DFT results

α-ThC2 in C2/c by SCAN -> mean atomic volume 15.6 A^3/atom [observed: volume = 14.69 Å³/atom (diffraction)]
hexagonal close-packed Tm by OFR2 -> mean atomic volume 29.4 A^3/atom [observed: volume = 30.10 Å³/atom (diffraction)]
InTlP2Se6 in P-1 by PBE0 (remark: it relaxed far from the starting structure) -> mean atomic volume 30.1 A^3/atom [observed: volume = 26.06 Å³/atom (175 K, diffraction)]
half-Heusler MnNiSb in F-43m by HSE06+D3 -> mean atomic volume 16.6 A^3/atom [observed: volume = 17.23 Å³/atom (diffraction)]
Rh2Gd in Fd-3m by optB88-vdW -> mean atomic volume 18.0 A^3/atom
ThSi2 in P6/mmm by PET-OMATPES (a learned potential that was trained on r²SCAN), at its own relaxed structure and not DFT's -> mean atomic volume 20.4 A^3/atom [observed: volume = 19.35 Å³/atom (diffraction)]
α-Zn2SiO4 by r²SCAN+D3 -> mean atomic volume 12.3 A^3/atom [observed: volume = 12.52 Å³/atom (diffraction)]
NaOsO3 in Pnma by rVV10 -> mean atomic volume 11.2 A^3/atom
beta-NaFeO2-type ZnGeN2 by RPBE -> mean atomic volume 12.0 A^3/atom [observed: volume = 11.40 Å³/atom (diffraction)]
α-Cd3P2 in P4_2/nmc by PBE+D3 -> mean atomic volume 23.4 A^3/atom [observed: Cd3P2 (Pn-3m): volume = 22.25 Å³/atom (diffraction)]
InSmBa2Se5 in Cmc2_1 by SCAN -> mean atomic volume 30.6 A^3/atom [observed: volume = 29.67 Å³/atom (153 K, diffraction)]
In2Li2SiSe6 in Cc by HSEsol -> mean atomic volume 24.9 A^3/atom [observed: volume = 25.07 Å³/atom (296 K, diffraction)]